First-principles data

Task: estimate the DFT (LDA) result for TaWMo₂Se₈ [P-6m2] (-1% equibiaxial strain in (11-20)).
Answer: theoretical E_gap 0.0 eV

Q: What does SevenNet-l3i5 (machine-learned potential) give for PtCoGeSi [Pm]?
A: The min. optical phonon freq. at Γ (imag. as negative) is 51.48 cm-1.

Q: What does revPBE give for FeCoNi₂ [F-43m]?
A: The magnetization M is 1.4 μB per atom.

Q: What does DFT (r2SCAN) give for ScTaAg₂Ga₂ [Pmc2₁]?
A: The volume per atom is 17 A^3/atom.

Task: estimate the PET-MAD-S 1.6 (machine-learned potential) result for InAlPBi [Pmm2].
Answer: min. optical phonon freq. at Γ (imag. as negative) 55.80 cm-1

Q: What does DFT (PBEsol) give for a sheet of NbO₂ (-1.6% uniaxial strain along the shortest lattice vector) (remark: without LO-TO splitting)?
A: The ω_max(Γ) is 698 cm-1.

Task: estimate the rev-vdW-DF2 result for GaB₅N₆ [P-62m] (-1.6% equibiaxial strain in (11-20)).
Answer: harmonic average of the effective mass of holes over crystal directions 0.967 m0, energy relative to the unstrained structure 5.926 meV atom⁻¹ and ⟨σ_∥⟩ (tension positive) -6.050 GPa

Task: estimate the GW (G0W0@PBE) result for Mo₂SSe₂Te [P3m1] (uniaxial [0001] strain of -2.25%, laterally clamped).
Answer: theoretical E_gap 0.7 eV

Task: estimate the DFT (PBEsol) result for pyrochlore La₂Ti₂O₇ (+1% equibiaxial strain in (001)).
Answer: mass per unit volume 5.728 g/cm³, nearest-neighbor distance averaged over all atoms 2.060 Å, shortest Ti–neighbor distance in the first coordination shell 1.984 Å, longest Ti bond length in the first coordination shell 1.998 Å and out-of-plane strain ε_⊥ for the (001) orientation -0.872 %
When unstrained La2Ti2O7 (P21) is measured, the density is 5.6 g/cm³.

Task: estimate the hybrid DFT (HSE06) result for SrPbTi₂O₆ [Imm2] (uniaxial [001] strain of +3%, laterally clamped) (remark: doubtful: it includes the strain energy of another functional's geometry).
Answer: energy relative to the unstrained structure 9.646 meV atom⁻¹

Q: What does DFT (PBE) give for LaAlPAs [Pmm2]?
A: The volume per atom is 29 A^3/atom.

Q: What does LDA (VWN) give for Ti [Fm-3m]?
A: The DOS within ~0.2 eV of E_F is 1.658 states/eV per atom and the Fermi velocity averaged over the Fermi surface is 3.608 10⁵ m/s.

Task: estimate the DFT (LDA) result for rutile MgF₂ (Pnnm starting model) (remark: without LO-TO splitting).
Answer: ω_max(Γ) 532 cm-1
As measured, MgF2 (P42/mnm) has a highest zone-centre phonon of 515 cm⁻¹ (polarized Raman scattering at room temperature).

Task: estimate the DFT (PBEsol) result for AuBSi [P6₃/mmc].
Answer: mass per unit volume 9.546 g/cm³, nearest-neighbor distance averaged over all atoms 2.268 Å, unit cell dimension a 3.454 Å and average distance from the Au site to its 12 nearest neighbors 2.814 Å

Task: estimate the hybrid DFT (HSE06) result for 2H delafossite CuInO₂.
Answer: theoretical E_gap 1.7 eV

Task: estimate the DFT (r2SCAN) result for CePbCuO₄ [I4mm].
Answer: volume per atom 15 A^3/atom

Q: What does DFT (LDA) give for Nb₂MnSi₆ [C222] (+1% equibiaxial strain in (001))?
A: The magnetization M is 0.1 μB per atom.

Task: estimate the PBE0@PBE result for cubic WO₃ (+2% equibiaxial strain in (001)).
Answer: theoretical E_gap 2.7 eV
Measurements on WO3 (P21/c) find a band gap of 2.7 eV (n-type).

Task: estimate the HSEsol result for In₂ScBN₄ [Cm].
Answer: theoretical lowest direct bandgap 1.524 eV

Q: What does rev-vdW-DF2 give for SnZnS₂ [Pm] (-1.5% equibiaxial strain in (010))?
A: The unit cell dimension a is 4.277 Å, the b lattice parameter is 3.930 Å, the unit cell dimension c is 5.903 Å, the mass per unit volume is 4.254 g/cm³, the nearest-neighbor distance averaged over all atoms is 2.377 Å and the shortest S–neighbor distance in the first coordination shell is 2.285 Å.

Task: estimate the DFT (r2SCAN) result for HgZn3S4 [Pm] (+1% biaxial strain in the (010) plane).
Answer: energy relative to the unstrained structure 1.653 meV atom⁻¹ and ⟨σ_∥⟩ (tension positive) 1.255 GPa

Q: What does DFT (PBEsol) give for α-quartz SiO₂ [P3₂21]?
A: The theoretical lowest direct bandgap is 5.956 eV.
In the lab, SiO2 (P42/mnm) shows an optical gap of 8.75 eV (single crystal, 290 K, optical absorption threshold).

Q: What does MACE-MPA-0 (machine-learned potential) give for Cu₃In₂AlO₆ [P-3m1]?
A: The volume per atom is 13 A^3/atom.

Task: estimate the optB86b-vdW result for TaVWN₃ [Amm2] (remark: doubtful: it includes the strain energy of another functional's geometry).
Answer: formation energy from the elements -1.0 eV per atom